Calculated properties

ThCr2Si2-type Co2TlSe2 / r2SCAN meta-GGA / D_calc 7.64 g/cm³ / energy above the convex hull of competing phases 47 meV per atom / atomization energy per atom 3.59 eV atom⁻¹ / D(E_F) 0.47 per eV per atom
RhMnLa2O6 in P21/c / DFT (PBE) / maximum atomic magnetic moment μ_max 2.93 Bohr magnetons / μ_0M_s 0.37 T / unsigned degree of spin polarisation at E_F 100 % / energetic preference for ferromagnetism over the lowest-lying alternative ordering 1 meV per magnetic atom [measured: LaRh0.5Mn0.5O3 (perovskite, partially B-site disordered, Pnma): saturation moment per atom 0.34 μB (film, 10 K, SQUID magnetometry)]